| Formula | Space group | Case | Theory | Remark | Result | lab value |
|---|---|---|---|---|---|---|
| cobalt nickel silicide Co2NiSi6 | I4/mmm, No. 139 | neutral Si antisite on the Co site (SiCo), simulation box of 45 atoms | PBE+rVV10L | - | density of states within about 0.4 eV of the Fermi level 0.229 states/eV per atom | - |
| W3MoS5Te3 | Pm | - | DFT (PBE) | doubtful | mean electron mass 0.73 electron masses | - |
| Co-Pt-Cu compound CoPtCu | P3m1, No. 156 | - | EAM (force field) | - | shear modulus (Hill average) 50.05 GPa; Young's modulus (Hill average) 136.7 GPa; elastic constant C11 265.8 GPa; elastic constant C12 144.3 GPa; elastic constant C13 112.2 GPa; elastic constant C33 258.3 GPa | - |
| Cu2O | Pn-3m | (111) surface, 12.1 Å film | r2SCAN meta-GGA | - | calculated smallest direct gap 0.658 eV | bulk Cu2O (cubic, Pn-3m): band gap = 2.17 eV (298 K) |
| CoCuSi2 | Pmn21 | (010) surface, 10.3 Å film | DFT (PBEsol) | - | density of states within about 0.2 eV of the Fermi level 0.437 states/eV per atom | - |
| cesium molybdenum thallium fluoride Cs2MoTlF6 | Fm-3m, No. 225 | (110) surface, 13.5 Å thick film | HSE06@PBE | - | net moment 0.30 μB per atom | - |
| body-centered cubic K | - | - | DFT (PBE) | - | volume 71.8 Å³ per atom | volume = 75.62 Å³/atom (diffraction) |
| ordered In0.25Ga0.25Al0.5N (100) surface | I-4, No. 82 | 11.3 Å thick film | r2SCAN+D3(BJ) | - | electron affinity 4.42 eV | - |